{"compound": "ordered GaSe0.75S0.25", "space_group": "P3m1, No. 156", "method": "PET-MAD-S 1.6+D3(BJ) (machine-learned potential)", "formation energy [eV/atom]": -0.72}
{"compound": "Al4TiCo2", "space_group": "Cm, No. 8", "method": "PBEsol", "formation energy [eV/atom]": -0.36}
{"compound": "Zr10AlPb6Sn", "space_group": "P-31m", "method": "MACE-MPA-0 (machine-learned potential)", "formation energy [eV/atom]": -0.35}
{"compound": "γ-Fe2SiO4", "method": "PBEsol", "formation energy [eV/atom]": -1.78, "measured": "formation enthalpy = -2.179 eV/atom (298.15 K)"}
{"compound": "TiLa2N2S2", "space_group": "P-6m2, No. 187", "method": "PET-MAD-S 1.6 (machine-learned potential)", "formation energy [eV/atom]": -1.51}
{"compound": "TeSe", "space_group": "C2, No. 5", "method": "revPBE+D3(BJ)", "formation energy [eV/atom]": -0.01}
{"compound": "TaLi8O6", "space_group": "R-3, No. 148", "method": "PBE", "formation energy [eV/atom]": -2.03}
{"compound": "fluorite-type SiO2", "method": "PBEsol", "formation energy [eV/atom]": -1.76, "measured": "SiO2 (low quartz, P3121): formation enthalpy = -910.86 kJ/mol (298.15 K, fluorine combustion calorimetry)"}
{"compound": "Y4GaAlSb6", "space_group": "Pm", "method": "PBE", "formation energy [eV/atom]": -0.56}
{"compound": "VTiO4", "space_group": "Pmc21, No. 26", "method": "PBE", "remark": "doubtful: it includes the strain energy of another functional's geometry", "formation energy [eV/atom]": -2.67}
{"compound": "ordered GeS0.5Se0.5", "space_group": "R-3m, No. 166", "method": "SevenNet-l3i5 (machine-learned potential)", "formation energy [eV/atom]": -0.19}
{"compound": "rhombohedral RbGeI3", "space_group": "R3m", "method": "PET-OMat-S (machine-learned potential)", "formation energy [eV/atom]": -0.91}